Simulation summary

At the r2SCAN0 level, caesium hexafluoroosmate(V) (R-3) (uniaxial strain ε = -3% along [1-100]) shows a calculated band gap E$_{g}$ of 5.0 eV.
Experimentally, AlN (zincblende, F-43m) at ambient pressure has a band gap of 5.34 eV. At the PBE0 level, zincblende aluminium nitride (pressure: 16 GPa) shows a calculated band gap E$_{g}$ of 5.4 eV.
According to DFT (r2SCAN), CsKSbF$_{6}$ (P3m1) has a c$_{33}$ of 30.80 GPa, a c$_{44}$ of 13.76 GPa, a Poisson's ratio (Voigt–Reuss–Hill average) of 0.320, a v$_{L}$ (polycrystal) of 3.096 km/s, a speed of sound (shear waves, polycrystal) of 1.594 km/s and a θ$_{D}$ from elastic constants of 204.1 K.
According to DFT (r2SCAN), AuNi$_{7}$ (Fm-3m) has a minimum optical phonon frequency ω$_{min}$ at the Γ point (imaginary modes negative) of 104.0 cm^-1.
At the DFT (r2SCAN) level, FePt$_{5}$ (Cmmm) shows a density of states within about 0.2 eV of the Fermi energy of 0.731 states/eV per atom, a spin polarization around the Fermi energy of -14.97 % and a highest spin magnetic moment among all atomic sites of 3.570 μB.
At the HISS level, MgGd$_{3}$O (R-3m) shows a density of states within about 0.4 eV of the Fermi energy of 0.613 states/eV per atom and a highest spin magnetic moment among all atomic sites of 7.116 μB.
According to PBEsol on HSE06 bands with spin–orbit coupling, LiNbOsSn (F-43m) has a μ$_{n}$ (directional avg., T = 300 K) of 247.4 cm²/Vs and a p-type carrier mobility at 300 K (orientational average) of 131.0 cm²/Vs.
According to DFT-PBEsol, Ir2Cu2Pt (C2/m) (remark: doubtful: it relaxed to a cell whose proportions differ from the given one's by over 8%) has an average volume per atom of 13 A^3/atom.
Experiment gives Bi2Se3 (R-3m) a highest zone-centre phonon of 178 cm⁻¹ (at 4 K, by Raman scattering, on a single crystal). According to DFT (r2SCAN), dibismuth triselenide (R-3c) (remark: without LO-TO splitting) has a maximum zone-center phonon frequency (no LO-TO splitting) of 173 cm^-1.
According to DFT (LDA), CoSiN2 (P63/mmc) has an average volume per atom of 9 A^3/atom.
According to PET-OMat-S (machine-learned potential), Ca$_{2}$Bi$_{2}$O$_{7}$ (P-1) has an average volume per atom of 17 A^3/atom.
At the optB88-vdW level, CaPt$_{3}$Al$_{2}$ (P6/mmm) shows a c$_{33}$ of 282.9 GPa, a c$_{44}$ of 58.80 GPa, a Poisson's ratio (Voigt–Reuss–Hill average) of 0.276, a v$_{L}$ (polycrystal) of 4.701 km/s, a speed of sound (shear waves, polycrystal) of 2.615 km/s and a θ$_{D}$ from elastic constants of 330.9 K.